Calculated properties

[DFT (PBEsol)] orthorhombic Ni₃PtPdCo₃ [Fmmm]: volume = 12 Å³/atom
[DFT (r2SCAN)] orthorhombic CoIr₄Ru₃ [Amm2]: volume = 14 Å³/atom
[SCAN+rVV10] orthorhombic Bi [Pnma], initial structure: P21/m (remark: doubtful): volume = 33 Å³/atom [lab value: Bi (R-3m): volume 35.39 Å³/atom (diffraction)]
[MACE-MPA-0 (machine-learned potential)] monoclinic NiPt₂Fe₄Mn [P2/m], P2/m site ordering: volume = 13 Å³/atom
[DFT (r2SCAN)] cubic Y2O3 [Ia-3]: volume = 15 Å³/atom [lab value: volume 14.90 Å³/atom (295 K, diffraction)]
[WC] hexagonal NiMnGe [P6₃/mmc], FM configuration: volume = 12 Å³/atom
[PET-MAD-S 1.6 (machine-learned potential)] Y2ZnSb4 [P-4m2]: volume = 26 Å³/atom
[DFT (PBEsol)] ZrTiPd2Si2 [R3m], +1.6% biaxial strain in the (11-20) plane: volume = 18 Å³/atom
[DFT (r2SCAN)] cubic RbK₂AsF₆ [Fm3̄m]: volume = 20 Å³/atom
[DFT (PBEsol)] hexagonal Au₂Lu [P6/mmm], ε_[0001] = +3.6%, uniaxial: volume = 20 Å³/atom
[DFT-LDA] LiAg2Cl3 [Cmcm]: volume = 18 Å³/atom
[MS1] tetragonal Al₂Ir₂FeMnNb₂ [P4̄m2], (001) biaxial strain, ε = +1.5%: volume = 14 Å³/atom
[DFT-LDA] demicheleite-(Cl) (BiSCl): volume = 24 Å³/atom [lab value: volume 25.79 Å³/atom (diffraction)]
[DFT (r2SCAN)] orthorhombic Hf₂CuCeN₄ [Cmcm]: volume = 12 Å³/atom
[MACE-MPA-0 (machine-learned potential)] orthorhombic SnCa₂Ba [Cmcm], (001) biaxial strain, ε = -0.8% (remark: doubtful: it relaxed to a cell whose proportions differ from the given one's by over 8%): volume = 40 Å³/atom
[DFT (PBEsol)] Cu2CoSnS4 [Fmm2]: volume = 19 Å³/atom [lab value: Cu2CoSnS4 (I-42m): volume 19.63 Å³/atom (diffraction)]